{"compound": "Li2AuF5", "space_group": "Cmcm, orthorhombic", "method": "PET-MAD-S 1.6 (machine-learned potential)", "volume [Å³/atom]": 14.0}
{"compound": "MnFe", "space_group": "Pm-3m, cubic", "system": "(110) surface, 3.9 Å slab", "method": "LDA", "remark": "doubtful", "magnetic moment [μB/atom]": 0.70}
{"compound": "TiSe", "space_group": "Pnma, orthorhombic", "lab value": "volume = 17.56 Å³/atom (diffraction)", "method": "PBEsol", "volume [Å³/atom]": 16.9}
{"compound": "LaCeNi5Cu5", "space_group": "Amm2, orthorhombic", "method": "optB88-vdW", "density of states within about 0.4 eV of the Fermi level [states/eV per atom]": 1.046}
{"compound": "alumotantite (AlTaO4)", "system": "(010) surface, 17.1 Å slab", "method": "PBEsol", "remark": "doubtful: it includes the strain energy of another functional's geometry", "surface energy [J/m2]": 1.38}
{"compound": "CdZn2Se3", "space_group": "P3m1, trigonal", "system": "(11-20) surface, 8.3 Å slab", "method": "HSE06@PBE", "calculated smallest direct gap [eV]": 2.459}
{"compound": "rocksalt BaS", "lab value": "band gap = 3.78 eV (rock salt, indirect)", "method": "HSE06@PBE", "calculated band gap [eV]": 3.11}
{"compound": "CsPbBr3", "space_group": "I4/mcm, tetragonal", "system": "(100) surface, 12.5 Å slab", "lab value": "CsPbBr3 (orthorhombic perovskite, Pnma): ionisation energy = 5.61 eV (film, UPS)", "method": "PBE", "ionization potential [eV]": 5.94}
{"compound": "Pb3Cd2Se5", "space_group": "C2/m, monoclinic", "method": "PET-MAD-S 1.6 (machine-learned potential)", "volume [Å³/atom]": 26.9}
{"compound": "WMo3STe7", "space_group": "Pm, monoclinic", "system": "neutral tellurium vacancy (site 4 of 7), supercell of 48 atoms", "method": "PBE+D3(BJ)", "density of states within about 0.4 eV of the Fermi level [states/eV per atom]": 0.368}
{"compound": "In3N2As", "space_group": "Imm2, orthorhombic", "method": "PBEsol", "lattice constant a [Å]": 3.728, "lattice constant b [Å]": 11.35, "lattice constant c [Å]": 5.340, "density [g/cm³]": 6.578, "mean distance to the nearest neighbour [Å]": 2.236, "shortest distance between two atoms [Å]": 2.167}
{"compound": "YScInN3", "space_group": "Amm2, orthorhombic", "method": "PET-MAD-S 1.6 (machine-learned potential)", "volume [Å³/atom]": 15.1}
{"compound": "Pb2CaWO6", "space_group": "I4/m", "method": "MACE-MPA-0 (machine-learned potential)", "highest zone-centre vibration of the computed cell [cm⁻¹]": 779.8}
{"compound": "anatase HfO2", "system": "(001) surface, 10.5 Å slab", "method": "PBEsol", "mean distance to the nearest neighbour [Å]": 2.049, "distance between the film's outermost nuclei [Å]": 8.832, "shortest distance between two atoms [Å]": 2.042}
{"compound": "RuBr3", "space_group": "P63/mcm", "system": "under +1.2% of biaxial strain in the (0001) plane", "method": "rev-vdW-DF2", "remark": "doubtful", "density of states within about 0.4 eV of the Fermi level [states/eV per atom]": 0.601}
{"compound": "YSc4N5", "space_group": "I4/m, tetragonal", "system": "neutral yttrium vacancy, supercell of 40 atoms", "method": "PBEsol", "remark": "doubtful", "net spin moment of the cell [μB]": 0.253, "largest spin moment on one atom [μB]": 0.031}
{"compound": "Hg3STe2", "space_group": "P3m1, trigonal", "system": "(11-20) surface, 8.9 Å slab", "method": "PBEsol", "mean distance to the nearest neighbour [Å]": 2.629, "distance between the film's outermost nuclei [Å]": 7.577, "shortest distance between two atoms [Å]": 2.473}
{"compound": "cubic Li2S", "system": "(111) surface, 13.2 Å slab", "method": "revPBE+D3(BJ)", "ionization potential [eV]": 4.63}
{"compound": "In3GaAlSb5", "space_group": "R3m", "system": "(11-20) surface, 9.0 Å film", "method": "HSE06", "calculated smallest direct gap [eV]": 1.485}
{"compound": "HfZrCN", "space_group": "R3m, rhombohedral", "method": "PBE", "density of states within about 0.4 eV of the Fermi level [states/eV per atom]": 0.241}
{"compound": "L12 ScPt3", "space_group": "Pm-3m", "system": "neutral Pt-on-Sc antisite, 32-atom cell", "method": "PBE", "mean outward shift of the defect site's first shell of neighbours [Å]": -0.009, "largest shift of a host atom [Å]": 0.009}
{"compound": "quartz (SiO2)", "space_group": "P3_221, trigonal", "system": "(0001) surface, 5.5 Å slab", "lab value": "SiO2 (amorphous): ionisation energy = 9.4 eV", "method": "HSE06@PBE", "ionization potential [eV]": 9.64}
{"compound": "In3GaSe4", "space_group": "Pm, monoclinic", "system": "free-standing 2D crystal, 1-layer", "method": "r2SCAN+D4", "remark": "doubtful: it includes the strain energy of another functional's geometry", "formation energy [eV/atom]": -0.61}
{"compound": "rutile TiO2", "space_group": "P4_2/mnm, tetragonal", "system": "substitutional hafnium on the titanium site, substitution level 1/8", "method": "PET-OMat-S (machine-learned potential)", "substitution energy [eV]": -1.43}